First-principles data

We ran r2SCAN with spin-orbit coupling on GaAlS3 in R-3m, No. 166 and found that its Eg (r2SCAN+SOC) is 2.10 eV. We ran r2SCAN with spin-orbit coupling on tetragonal CsPb2Cl5 in I4/mcm and found that its Eg (r2SCAN+SOC) is 3.52 eV. As measured, it has an optical gap of 4.27 eV (tetragonal layered, optical absorption).